DFT results

Bi3SbTe6, sheet, +0.8% biaxial strain in its plane by DFT-PBEsol => calculated minimum direct band gap 1.090 eV
zinc-blende InAs [F-43m], +1.2% biaxial strain in the (111) plane by PBEsol+D3(BJ) => average volume per atom 28.4 A^3/atom; vs experimental value: unstrained InAs (F-43m): volume 27.79 Å³/atom (diffraction)
PtCo3Sn2Si2 [Pm] by DFT (LDA) (remark: doubtful: it includes the strain energy of another functional's geometry) => enthalpy of formation -0.31 eV/atom
delta-NbN, under an applied pressure of 8 GPa by rVV10 (remark: without LO-TO splitting) => maximum zone-center phonon frequency (no LO-TO splitting) 394 cm⁻¹
SnSi7 [R3m], +2% biaxial strain in the (0001) plane by GFN1-xTB (tight binding) => average volume per atom 23.7 A^3/atom
Sn$_2$Ge$_3$SiN$_8$ [C2/m], -0.8% uniaxial strain parallel to [100] by DFT-PBEsol => unit-cell parameter a 10.21 Å, length of lattice vector b 6.012 Å, cell length c 5.954 Å, ρ$_{calc}$ 6.601 g/cm3, average nearest-neighbor distance 1.943 Å, min. Si–1NN distance 1.921 Å
fluorite-type NiSi$_2$, -1.2% uniaxial strain parallel to [001] by LAK => density of electronic states g(E) within roughly 0.2 eV on either side of the Fermi level 0.271 states/eV per atom, ⟨v$_F$⟩ 6.655 10⁵ m/s, E$_{strain}$ 0.379 meV atom⁻¹, σ (uniaxial, tension positive) -0.986 GPa
SbTaBi$_2$Br$_2$ [P-6m2] by PBE+D3(BJ) => average volume per atom 25.6 A^3/atom
Re2AgGa [P4/mmm], at 2 GPa by DFT-PBEsol => calculated electronic band gap 0.00 eV
ZrTaNbN3 [C2/m] by DFT (LDA) (remark: doubtful: it includes the strain energy of another functional's geometry) => energy relative to the ordered Imm2 structure -4.622 meV atom⁻¹
PtLaSb [F-43m] by WC => calculated electronic band gap 0.42 eV
Al$_2$GaN$_3$ [Cm], -3.6% uniaxial strain parallel to [100] by DFT-PBE => harmonic average of the effective mass of holes over crystal directions 0.631 m_e, E$_{strain}$ 13.24 meV atom⁻¹, σ (uniaxial, tension positive) -10.59 GPa
VNb$_2$Hf$_2$C$_5$ [R3m], under an applied pressure of 3 GPa by DFT-PBEsol => unit-cell parameter a 3.144 Å, cell length c 38.21 Å, ρ$_{calc}$ 9.957 g/cm3, average nearest-neighbor distance 2.201 Å, min. V–1NN distance 2.125 Å, maximum first-shell bond length around vanadium 2.144 Å
AlInAsP [P3m1] by DFT (LDA) => calculated electronic band gap 1.16 eV
AlGaNAs [R3m], ε$_{biax}$ = +1.5% in the (0001) plane by DFT-PBEsol => density of electronic states g(E) within roughly 0.2 eV on either side of the Fermi level 0.141 states/eV per atom, E$_{strain}$ 4.103 meV atom⁻¹, average in-plane stress (σ$_{xx}$ + σ$_{yy}$)/2 (tensile > 0) 2.567 GPa
SnGe [I-4m2] by DFT-PBEsol => unit-cell parameter a 5.451 Å, cell length c 3.043 Å, ρ$_{calc}$ 7.029 g/cm3, average nearest-neighbor distance 2.830 Å, minimum pair distance r$_{min}$ around Sn sites 2.830 Å
AlRu$_2$Ti [Fm-3m], at the lattice parameters of TiNi$_2$Al by MACE-MPA-0 (machine-learned potential) => bulk modulus B 354 GPa
HgCdBr$_4$ [P-4m2] by PBE+D3 => electron effective mass m* 0.29 m_e
ZrTiO4 [Cmmm] by DFT-r2SCAN => harmonic average of the effective mass of holes over crystal directions 1.933 m_e
LaFe3Si2 [P6/mmm], spins alternating (0001) planes by PW91 => magnetization M 0.00 Bohr magnetons per atom
MnSnCl6 [R3], +3% biaxial strain in the (0001) plane by BLYP => largest local magnetic moment (spin contribution) 4.338 μ_B
Mg$_2$GeSiO$_6$ [R3] by DFT-PBEsol => harmonic average of the effective mass of holes over crystal directions 2.223 m_e
LuLaMgO$_4$ [I4mm] by DFT-PBEsol => average volume per atom 12.4 A^3/atom
NbTa$_2$HfO$_8$ [Imm2], uniaxial [010] strain of -3%, laterally clamped by DFT-PBEsol => calculated electronic band gap 0.00 eV